{"compound": "silicon diselenide", "space_group": "I-42d", "measured": "SiSe2 (Ibam): volume 28.28 Å³/atom (diffraction)", "method": "r²SCAN", "volume [Å³ per atom]": 26.4}
{"compound": "Sr2MgAg", "space_group": "P4mm", "method": "r²SCAN", "volume [Å³ per atom]": 33.7}
{"compound": "F₄Rb₂V", "space_group": "I4/mmm", "system": "(001)-plane biaxial strain: -0.5%", "method": "GGA-PBEsol", "volume [Å³ per atom]": 16.6}
{"compound": "N₈Si₃Zr₃", "space_group": "R-3m", "method": "r²SCAN", "volume [Å³ per atom]": 10.9}
{"compound": "GeSi₄", "space_group": "Imma", "method": "GFN1-xTB (tight binding)", "volume [Å³ per atom]": 22.4}
{"compound": "InRh₃", "space_group": "Pm-3m", "method": "GGA-PBEsol", "volume [Å³ per atom]": 14.9}
{"compound": "ScAgIn", "space_group": "Pm", "method": "PET-OMat-S (machine-learned potential)", "volume [Å³ per atom]": 21.3}
{"compound": "CuPd₂Sn", "space_group": "Fm-3m", "method": "MACE-MPA-0 (machine-learned potential)", "volume [Å³ per atom]": 15.8}